Cd5Mg2Se2Te5 [R3m]
functional: DFT-r2SCAN
electron effective mass: 0.15 m_e

TiZr3O8 [P-4m2]
functional: LAK
calculated smallest direct gap: 2.886 eV

BaMg2P2O8 [P-3]
functional: SevenNet-0 (machine-learned potential)
formation energy: -2.8 eV/atom

In3Ga3Al4P6Bi4 [Cm]
functional: DFT-PBEsol
calculated band gap: 0.0 eV

Ba2DySbO6 [Fm-3m]
functional: DFT-PBEsol
volume: 15 Å³/atom
measured: volume 14.98 Å³/atom (diffraction)

tetramanganese nitride (Mn4N) [Pm-3m], +3% biaxial strain in the (110) plane
functional: DFT-PBEsol
remark: doubtful: the run may have ended in a false, metastable or unconverged electronic or spin state
energy relative to the unstrained cell: 27.02 meV/atom
mean in-plane stress, positive in tension: 13.42 GPa

AuCu2GaS4 [I-42m], +2% biaxial strain in the (001) plane, other dimensions held
functional: DFT-PBEsol
reflectance at 589 nm: 7.518 %
refractive index at 589 nm: 1.717
extinction coefficient at 589 nm: 0.211
refractive index at 193 nm: 2.212
extinction coefficient at 193 nm: 1.624

Hf2NbSnS8 [P2/m], +2% uniaxial strain along [001]
functional: HISS+SOC
calculated band gap: 0.0 eV

LiNbRuPb [F-43m]
functional: DFT (LDA)
remark: without LO-TO splitting
highest zone-center phonon: 400 cm-1

AlGa4NP4 [R3m], -1.5% biaxial strain in the (0001) plane
functional: DFT-PBEsol
volume: 18 Å³/atom

ordered ZrW0.5Mo0.5S4 [Pmm2]
functional: rev-vdW-DF2
formation energy: -1.2 eV/atom

In6N4PAs [P3m1]
functional: mBEEF
volume: 19 Å³/atom

orthorhombic dimolybdenum carbide, +0.5% biaxial strain in the (100) plane
functional: DFT-HSE06
density of states within about 0.4 eV of the Fermi level: 0.422 states/eV per atom
energy relative to the unstrained cell: 0.945 meV/atom
mean in-plane stress, positive in tension: 2.554 GPa

ordered BiSbS0.5Te2.5 [R3m], +2% uniaxial strain along [11-20]
functional: PET-OMat-S+D3(BJ) (machine-learned potential)
volume: 32 Å³/atom

YLuO3 [Pnma]
functional: DFT-r2SCAN
electron effective mass: 0.46 m_e

C6H8Cl2N2Pd [P2/c]
functional: HSE12s+SOC
calculated band gap: 3.5 eV